Computed values

TiSiO$_4$ in I$\bar{4}$, tetragonal by DFT-r2SCAN => electronic contribution to the dielectric constant 2.49, frequency of the softest optical mode at the Brillouin-zone center 53 cm⁻¹, maximum phonon frequency ω$_{max}$ at Γ (with NAC) 1131 cm⁻¹
WO$_2$Cl$_2$ in Fmm2, orthorhombic by DFT-HSE06 => computed bandgap 3.53 eV; vs expt.: WO2Cl2 (Cc): band gap = 2.8 eV (UV-vis diffuse reflectance)
TcMoHf$_2$ in Fm$\bar{3}$m, cubic by DFT-PBEsol => line resistivity at 8 nm linewidth and 300 K (square cross-section) 21.1 micro-ohm cm
Na$_2$H$_4$O$_6$ in C2/m, monoclinic by DFT-HSE06 => electronic contribution to the dielectric constant 1.88, frequency of the softest optical mode at the Brillouin-zone center 49 cm⁻¹, maximum phonon frequency ω$_{max}$ at Γ (with NAC) 2765 cm⁻¹
Ruddlesden–Popper SnCs$_2$I$_2$Cl$_2$ by r2SCAN+rVV10, calibrated => isomer shift δ(¹¹⁹Sn) 4.15 mm/s
PbK$_2$O$_2$ in P$\bar{1}$, triclinic by r2SCAN+rVV10, averaged at 300 K => average hole effective mass 3.65 mₑ
Sc$_2$Se$_2$S in R$\bar{3}$m, rhombohedral by r2SCAN+rVV10 => E$_{form}$ -1.98 eV/atom
SnSe2 in P42/nmc by r2SCAN+rVV10 => calculated density 5.22 g/cm^3, formation energy ΔE$_{cp}$ relative to the most competing phases 68 meV per atom, cohesion energy 3.33 eV/atom; vs expt.: SnSe2 (P-3m1): cohesive energy = 3.03 eV per atom (heats of formation); SnSe2 (trigonal, P-3m1): density = 6.01 g/cm³
Cs$_3$H$_3$S$_2$ in C2, monoclinic by the Bethe-Salpeter equation (on r2SCAN's bands) => lowest singlet exciton binding energy from the Bethe–Salpeter equation 1.029 eV, E(first bright exciton) − E(S$_1$) 0.000 meV, E(first non-dark singlet) − E(S$_1$) 0.000 meV, total oscillator strength per unit volume of the lowest-energy bright exciton 1.36 per nm³, f$_{osc}$ (first bright exciton, optimal polarization) 4.1 per nm³, exciton singlet–triplet splitting 464.2 meV
SnAlF$_5$ in P4, tetragonal by r2SCAN, at 0 K, by one route => spontaneous polarization 45.1 μC/cm²
MoWTe$_4$ in P$\bar{6}$m2, hexagonal by HSE06+D3 => mean atomic volume 25.5 A^3/atom
KTe$_3$ in C2/m, monoclinic by r2SCAN+rVV10 => E$_{form}$ -0.45 eV/atom
Na$_2$GeAs$_2$ in Ibam, orthorhombic by G0W0 with spin-orbit coupling => computed bandgap 1.31 eV
BiMnTe2I in P3m1 by r2SCAN+rVV10 => hole effective mass in the heaviest direction 4.39 mₑ, energy separation between the highest and second-highest valence bands at the VBM k-point 0.20 eV, smallest splitting between the lowest and next conduction bands near the conduction band minimum 0.14 eV, minimum splitting between the top two valence bands near the VBM 0.03 eV
ullmannite-type PdSbTe by DFT-r2SCAN => calculated density 8.17 g/cm^3, formation energy ΔE$_{cp}$ relative to the most competing phases -34 meV per atom, cohesion energy 3.34 eV/atom, DOS(E$_F$) 0.44 per eV per atom
Cs3GaWO6 in Cmc21 by DFT-r2SCAN => computed bandgap 3.87 eV
CuAl2-type In$_2$Cu by DFT-r2SCAN => calculated density 8.33 g/cm^3, formation energy ΔE$_{cp}$ relative to the most competing phases 54 meV per atom, cohesion energy 2.92 eV/atom, DOS(E$_F$) 0.35 per eV per atom
ScBa$_2$HO$_3$ in P4/nmm, tetragonal by r2SCAN+rVV10 => calculated density 5.20 g/cm^3, formation energy ΔE$_{cp}$ relative to the most competing phases -19 meV per atom, cohesion energy 5.66 eV/atom
ThAsPo$_3$ in P4/nmm, tetragonal by r2SCAN+rVV10 => solar absorptance of a flat surface 42 %, plasmonic quality factor −ε$_1$/ε$_2$ at 633 nm 0.16, reflectance (633 nm) 54 %
RuHfP in Pnma, orthorhombic by DFT-r2SCAN => mean atomic volume 14.9 A^3/atom
AcPbTe in I4/mmm, tetragonal by r2SCAN, for the best-conducting or the mean polarisation (remark: above a zero of ε1 at 2.25 eV that is too damped to count) => E$_{pl}$ of the lowest plasmon mode (best-conducting or average polarization) 12.22 eV
1T-TiLiS$_2$ by DFT-HSE06 => computed bandgap 0.79 eV
TiInLiS$_4$ in Imma, orthorhombic by DFT-HSE06 => computed bandgap 1.44 eV
SmTc2Ge2 in I4/mmm by DFT-r2SCAN (remark: 4f moments left out) => magnetic moment 0.51 μB per atom
copper cadmium titanium selenide (Cu₂CdTiSe₄) in I4̄2m by r2SCAN+rVV10 => total (electronic + ionic) dielectric constant 14.3
ZrIBr in Pnma, orthorhombic by r2SCAN+rVV10 => valence-band DOS effective mass 1.542 mₑ, energy separation between the highest and second-highest valence bands at the VBM k-point 0.38 eV, contrast between the preferred directions of electrons and holes 16.4, averaged effective mass of the heavier carrier type (electron or hole) 1.14 mₑ
La$_2$CI in P6$_3$/mmc, hexagonal by phonons alone in r2SCAN, at 300 K => electron mean free path at 300 K 3.7 nm
TlNi in P6/mmm, hexagonal by r2SCAN+rVV10 => magnetic moment 0.00 μB per atom
SnPtIrSb in P3m1, trigonal by DFT-r2SCAN => magnetic moment 0.00 μB per atom
ThSbN in P4/nmm, tetragonal by r2SCAN+rVV10 => mean atomic volume 23.4 A^3/atom
Ga$_5$MgBa$_3$ in R32, rhombohedral by DFT-r2SCAN => calculated density 4.78 g/cm^3, cohesion energy 2.90 eV/atom
NbNa$_3$Se$_4$ in C2, monoclinic by r2SCAN+rVV10 => calculated density 4.10 g/cm^3, formation energy ΔE$_{cp}$ relative to the most competing phases -48 meV per atom, cohesion energy 3.78 eV/atom